Ge8S3Se4Te [R3m] by DFT-r2SCAN → a-axis lattice constant 3.890 Å, c-axis length 85.54 Å, mass per unit volume 4.979 g/cm^3, average nearest-neighbor distance 2.604 Å
cubic TiZnF6 [Fm-3m] by DFT-r2SCAN → a-axis lattice constant 7.756 Å, mass per unit volume 3.235 g/cm^3, average nearest-neighbor distance 1.886 Å, minimum first-shell coordination distance d_min of F 1.868 Å, maximum first-shell F–neighbour separation r_max 2.009 Å
tetragonal PdLaMgSi2 [I-4m2] by DFT-r2SCAN → a-axis lattice constant 4.222 Å, c-axis length 10.84 Å, mass per unit volume 5.598 g/cm^3, average nearest-neighbor distance 2.635 Å
cubic IrNbTaHf [F-43m] by DFT-r2SCAN → a-axis lattice constant 6.511 Å, mass per unit volume 15.51 g/cm^3, average nearest-neighbor distance 2.819 Å
orthorhombic Hg3Cd2S3Se2 [Imm2], -1.2% isotropic strain within the (001) plane by DFT-r2SCAN → a-axis lattice constant 4.206 Å, b-axis length 4.209 Å, c-axis length 30.46 Å, mass per unit volume 6.656 g/cm^3, average nearest-neighbor distance 2.575 Å, minimum first-shell coordination distance d_min of Hg 2.567 Å
monoclinic PbTl2HgCl4 [C2/m], -2% isotropic strain within the (100) plane by DFT-r2SCAN → a-axis lattice constant 13.97 Å, b-axis length 4.284 Å, c-axis length 8.824 Å, mass per unit volume 6.444 g/cm^3, average nearest-neighbor distance 3.007 Å, minimum first-shell coordination distance d_min of Cl 2.875 Å
monoclinic AlGa2InN2As2 [Pm], at a pressure of 6 GPa by DFT-r2SCAN → a-axis lattice constant 6.276 Å, b-axis length 3.502 Å, c-axis length 6.285 Å, mass per unit volume 5.798 g/cm^3, average nearest-neighbor distance 2.097 Å, minimum first-shell coordination distance d_min of As 2.310 Å
hexagonal BN by r²SCAN+rVV10 → a-axis lattice constant 2.501 Å, mass per unit volume 2.332 g/cm^3, average nearest-neighbor distance 1.444 Å, minimum distance from B to any other atom 1.444 Å [observed: a = 2.507, c = 6.671 Å (hexagonal layered, AA' stacking, 300 K, synchrotron powder XRD), density = 2.25 g/cm³ (hexagonal, theoretical)]
monoclinic SnMg3SrN4 [Cm], +0.75% isotropic strain within the (001) plane by DFT-HSE06 → a-axis lattice constant 12.16 Å, b-axis length 3.470 Å, c-axis length 8.529 Å, mass per unit volume 4.366 g/cm^3, average nearest-neighbor distance 2.122 Å, minimum first-shell coordination distance d_min of Sr 2.730 Å
orthorhombic GaIn2N3 [Cmc21] by DFT-r2SCAN → a-axis lattice constant 3.410 Å, b-axis length 17.92 Å, c-axis length 5.523 Å, mass per unit volume 6.718 g/cm^3, average nearest-neighbor distance 2.052 Å
tetragonal CrVMoTaC2 [P4mm] by DFT-r2SCAN → a-axis lattice constant 3.102 Å, c-axis length 7.135 Å, mass per unit volume 9.769 g/cm^3, average nearest-neighbor distance 2.023 Å, minimum first-shell coordination distance d_min of Ta 2.151 Å, maximum first-shell Ta–neighbour separation r_max 2.193 Å
tetragonal MnSrGe [P4/nmm] by DFT-PBEsol (remark: doubtful: the run may have ended in a false, metastable or unconverged electronic or spin state) → a-axis lattice constant 3.973 Å, c-axis length 9.018 Å, average nearest-neighbor distance 2.662 Å [observed: a = 4.4, c = 7.52 Å (diffraction)]
orthorhombic PdBaSiGe2 [Fmm2] by DFT-r2SCAN → a-axis lattice constant 6.420 Å, b-axis length 6.436 Å, c-axis length 10.21 Å, mass per unit volume 6.571 g/cm^3, average nearest-neighbor distance 2.709 Å, mean Ba–neighbor distance (18 nearest neighbors) 3.481 Å
CaIrSn [P4/nmm], -1.5% biaxial strain in the (001) plane by DFT-r2SCAN → a-axis lattice constant 4.358 Å, c-axis length 7.166 Å, mass per unit volume 8.566 g/cm^3, average nearest-neighbor distance 2.815 Å, minimum first-shell coordination distance d_min of Ir 2.671 Å, maximum first-shell Ir–neighbour separation r_max 2.671 Å
trigonal PtSn2SSe5 [P3m1], at a pressure of 4 GPa by r²SCAN+rVV10 → a-axis lattice constant 3.725 Å, c-axis length 16.35 Å, mass per unit volume 7.261 g/cm^3, average nearest-neighbor distance 2.600 Å
triclinic AuBr3 [P-1], at a pressure of 3 GPa by HSE06+D3 → a-axis lattice constant 6.124 Å, b-axis length 6.099 Å, c-axis length 6.540 Å, mass per unit volume 6.675 g/cm^3, average nearest-neighbor distance 2.415 Å, minimum first-shell coordination distance d_min of Au 2.399 Å